Calculated properties

We ran hybrid DFT (HSE06) on the point defect Se_P (site 4 of 6) in GaAl₂P₃ (space group Pm, monoclinic) (1 of 12 replaced) and found that its calculated largest eigenvalue gap in the neighborhood of the Fermi level is 1.947 eV and its calculated HOMO-LUMO energy gap ΔEHL is 0.000 eV.

We ran hybrid DFT (HSE06) on ScSbO4 (space group C2/c) and found that its calculated largest eigenvalue gap in the neighborhood of the Fermi level is 4.346 eV and its calculated HOMO-LUMO energy gap ΔEHL is 4.346 eV.

We ran DFT (r2SCAN) on the point defect Ti_Y in YLuO₃ (space group R3̄, rhombohedral) (1 of 6 replaced) and found that its calculated largest eigenvalue gap in the neighborhood of the Fermi level is 3.347 eV and its calculated HOMO-LUMO energy gap ΔEHL is 0.798 eV.

We ran HISS on wurtzite-stannite Cu₂CdSiS₄ and found that its calculated largest eigenvalue gap in the neighborhood of the Fermi level is 2.899 eV and its calculated HOMO-LUMO energy gap ΔEHL is 2.899 eV. Experimentally, Cu2CdSiS4 (Pmn21) has a band gap of 2.45 eV (orthorhombic).

We ran hybrid DFT (HSE06) on Cd₂Hg₂ZnTe₅ (space group I4̄m2, tetragonal) and found that its calculated largest eigenvalue gap in the neighborhood of the Fermi level is 0.839 eV and its calculated HOMO-LUMO energy gap ΔEHL is 0.839 eV.

We ran hybrid DFT (HSE06) on tetragonal perovskite SnTiO₃ and found that its calculated largest eigenvalue gap in the neighborhood of the Fermi level is 2.290 eV and its calculated HOMO-LUMO energy gap ΔEHL is 2.290 eV. When SnTiO3 (R-3) is measured, the band gap is 1.82 eV (powder, diffuse reflectance).

We ran HISS on the point defect Cd_Zn× (site 3 of 3) in Cd₃HgZn₃S₇ (space group R3m, rhombohedral) (42-site supercell) and found that its calculated largest eigenvalue gap in the neighborhood of the Fermi level is 2.093 eV and its calculated HOMO-LUMO energy gap ΔEHL is 2.093 eV.

We ran DD-RSH-CAM on Ge substituting for Bi in BiGaO3 (space group Pmc21) (1 in 6) (remark: doubtful) and found that its calculated largest eigenvalue gap in the neighborhood of the Fermi level is 2.094 eV.

We ran CAM-B3LYP on the point defect V_Fr× in FrCuCl₃ (space group C2/c, monoclinic) (30-site supercell) and found that its calculated largest eigenvalue gap in the neighborhood of the Fermi level is 2.570 eV, its calculated HOMO-LUMO energy gap ΔEHL is 2.389 eV, its total spin moment per cell is 7 μB and its maximum site-projected spin moment is 0.732 μB.

When the point defect N_O (site 1 of 3) in CsNbP₂O₈ (space group C2/m, monoclinic) (1 of 24 replaced) is calculated with DSH (remark: doubtful), the calculated largest eigenvalue gap in the neighborhood of the Fermi level is 4.293 eV.

When the point defect Cl_N in cubic hafnium(IV) nitride (1 of 16 replaced) is calculated with DFT (r2SCAN), the calculated largest eigenvalue gap in the neighborhood of the Fermi level is 1.611 eV and the calculated HOMO-LUMO energy gap ΔEHL is 0.000 eV. When undoped Hf3N4 (cubic Th3P4 type, I-43d) is measured, the band gap is 1.8 eV (nearly direct; spectroscopy combined with theory, soft X-ray spectroscopy).

We ran hybrid DFT (HSE06) on the point defect Zn_Sn in strontium orthostannate (Sr₂SnO₄) (space group P4₂/ncm, tetragonal) (1 of 4 replaced) and found that its calculated largest eigenvalue gap in the neighborhood of the Fermi level is 2.461 eV, its calculated HOMO-LUMO energy gap ΔEHL is 0.883 eV, its total spin moment per cell is 2 μB and its maximum site-projected spin moment is 0.721 μB. As measured, undoped Sr2SnO4 (Cmce) has an optical gap of 4.6 eV (roughly, at an unstated temperature, by optical absorption).